First-principles data

tetragonal ZrH2 was studied in OFR2, where its V/N equals 9 Å3/atom. As measured, it has a volume of 9.09 Å³/atom (diffraction).
trigonal Ca2YS3 (P-3m1, no. 164) (uniaxial [0001] strain of +3%, laterally clamped) was studied in PET-OMat-S (machine-learned potential) (remark: without LO-TO splitting), where its highest Γ-point phonon frequency equals 282 cm-1.
cubic Pb2AlTaO6 (Fm-3m, no. 225) ((001) plane strained biaxially by -3%, remaining dimensions unchanged) was studied in HSE06, where its calculated lowest direct bandgap equals 3.560 eV, its strain-induced change in total energy equals 33.94 meV atom⁻¹ and its ⟨σ∥⟩ (tension positive) equals -15.88 GPa.
Within PBEsol, MnGaSn (I4mm) is found to have a density of states within about 0.4 eV of the Fermi energy of 0.653 states/eV per atom and a maximum site-projected spin moment of 2.554 μB.